Computed values

When molybdenum ditelluride (MoTe2) (P6_3mc, no. 186) is calculated with LDA (remark: doubtful: it includes the strain energy of another functional's geometry), the ΔHf is -0.25 eV per atom. Experimentally, MoTe2 (P21/m) has a formation enthalpy of -84 kJ/mol (powder, 298.15 K, quoted from O'Hare and Hope).

When SnZrS2Te2 (Cm) is calculated with HSE06+D3(BJ), the ΔHf is -0.85 eV per atom.

When ScBi3S6 (R-3) is calculated with PBEsol, the ΔHf is -0.75 eV per atom.

When AgCa8Pd3 (P422, no. 89) is calculated with PBEsol, the ΔHf is -0.42 eV per atom.

We ran N12 on Si2TiW2Zr (I4mm, no. 107) and found that its ΔHf is -0.65 eV per atom.

We ran PBEsol on HfMg2O4 (C2/m, no. 12) and found that its ΔHf is -3.05 eV per atom.

We ran MS-PBEl on AlBiCdS (R3m, no. 160) and found that its ΔHf is -0.31 eV per atom.

When TaCoRh (C2/m) is calculated with PBEsol, the ΔHf is -0.37 eV per atom.

When Al2Au2SSe3 (P1, no. 1) is calculated with r2SCAN, the ΔHf is -0.66 eV per atom.

We ran r2SCAN on La2PRu (Amm2, no. 38) and found that its ΔHf is -0.92 eV per atom.

We ran HSE06 on H4Lu2S2Sr (I4/mmm, no. 139) and found that its ΔHf is -1.23 eV per atom.

We ran HSE06 on TaW3 (Pm-3n, no. 223) (remark: doubtful: it includes the strain energy of another functional's geometry) and found that its ΔHf is 0.14 eV per atom.